Q: What does r²SCAN give for WNi6Ca4O16 in Fmm2, orthorhombic?
A: The highest spin moment of any atom is 1.840 Bohr magnetons.

Q: What does PBE+U give for Re4EuB4 in P42/n, tetragonal?
A: The highest spin moment of any atom is 6.650 Bohr magnetons.

Task: estimate the GGA-PBEsol result for olivine LiFeAsO4 in Pnma (remark: not the ground state).
Answer: highest spin moment of any atom 3.585 Bohr magnetons

Task: estimate the PBE+U result for Mn3Ba4F14 in P-62m, hexagonal.
Answer: highest spin moment of any atom 4.670 Bohr magnetons

Task: estimate the PBE+U result for GdRuAu2Cu8 in P63/mmc.
Answer: highest spin moment of any atom 6.910 Bohr magnetons

Task: estimate the GGA-PBE result for CoCd3Se2S2 in Amm2, orthorhombic (AFM, alternating (100) planes).
Answer: highest spin moment of any atom 2.198 Bohr magnetons and energy relative to the ferromagnetically initialized state -86.92 meV per Co atom

Q: What does GGA-PBE give for Pd7Mn16Sc6 in Fm-3m, cubic?
A: The highest spin moment of any atom is 3.470 Bohr magnetons.

Task: estimate the GGA-PBEsol result for OsZrSr3O7 in I4mm, tetragonal (remark: doubtful).
Answer: highest spin moment of any atom 0.108 Bohr magnetons

Task: estimate the r²SCAN result for Mo2GdKO6 in P4/mmm, tetragonal.
Answer: highest spin moment of any atom 6.666 Bohr magnetons

Q: What does LDA give for Ca3FeN3 in P63/m?
A: The highest spin moment of any atom is 1.630 Bohr magnetons.

Q: What does r²SCAN give for V3LiCs2F12 in R-3m, rhombohedral?
A: The highest spin moment of any atom is 1.890 Bohr magnetons.

Q: What does GGA-PBEsol give for A-neodymia (biaxially strained by +1.5% in the (0001) plane, cell otherwise fixed)?
A: The highest spin moment of any atom is 2.816 Bohr magnetons, the E_strained − E_unstrained is -8.153 meV atom⁻¹ and the mean in-plane normal stress in the tension-positive convention is 4.184 GPa.
Experiment gives Nd2O3 (P-3m1) an ordered moment of 1.87 μB (for Nd, give or take 0.1, at 0.28 K, by neutron diffraction, on a polycrystal).

Q: What does TPSS give for MnHfSr2O6 in P4/mmm, tetragonal (-3% [001] uniaxial strain) (remark: not the ground state)?
A: The highest spin moment of any atom is 2.458 Bohr magnetons.

Task: estimate the GGA-PBEsol result for B2 ZnMn in Pm-3m, cubic.
Answer: highest spin moment of any atom 3.370 Bohr magnetons
In experiments on Mn0.50Zn0.50 (alloy, β1, CsCl type, Pm-3m), the ordered moment is 3.4 μB (for Mn, canted, total Mn moment, neutron diffraction).

Task: estimate the r²SCAN result for MnAgGeO4 in P6222, hexagonal.
Answer: highest spin moment of any atom 3.740 Bohr magnetons

Q: What does PBE+U give for MnCoLiO3 in P-1, triclinic?
A: The highest spin moment of any atom is 3.910 Bohr magnetons.

Task: estimate the WC result for rhombohedral dichromium triselenide in R-3, rhombohedral (-1.2% (0001) biaxial strain).
Answer: highest spin moment of any atom 3.335 Bohr magnetons
Experiment gives unstrained Cr2Se3 (R-3) an ordered moment of 2.6 μB (for Cr, 6.5 K, quoted from the magnetic structure study of Adachi et al.).

Q: What does GGA-PBE give for Cr2BiYO6 in R3, rhombohedral (+1.2% (0001) biaxial strain)?
A: The highest spin moment of any atom is 2.713 Bohr magnetons, the E_strained − E_unstrained is 2.367 meV atom⁻¹ and the mean in-plane normal stress in the tension-positive convention is 2.592 GPa.

Task: estimate the HSE06@PBE result for NaMoCs2F6 in Fm-3m, cubic (+2.4% (111) biaxial strain).
Answer: highest spin moment of any atom 2.463 Bohr magnetons

Task: estimate the GGA-PBE result for lanthanum gadolinium oxide in P3m1, trigonal (biaxially strained by +2% in the (0001) plane, cell otherwise fixed).
Answer: highest spin moment of any atom 6.776 Bohr magnetons, E_strained − E_unstrained 11.51 meV atom⁻¹ and mean in-plane normal stress in the tension-positive convention 5.977 GPa

Q: What does r²SCAN give for CrScSrO4 in Pnma, orthorhombic?
A: The highest spin moment of any atom is 2.740 Bohr magnetons.

Task: estimate the PBE+U result for AlCo3B6O15 in R3, rhombohedral.
Answer: highest spin moment of any atom 0.000 Bohr magnetons

Task: estimate the GGA-PBE result for CuBaF4 in Cmc21, orthorhombic (+1.5% (001) biaxial strain).
Answer: highest spin moment of any atom 0.723 Bohr magnetons, E_strained − E_unstrained 1.062 meV atom⁻¹ and mean in-plane normal stress in the tension-positive convention 0.934 GPa

Q: What does GGA-PBE give for VTi3O8 in C222, orthorhombic (-3% [100] uniaxial strain)?
A: The highest spin moment of any atom is 0.837 Bohr magnetons.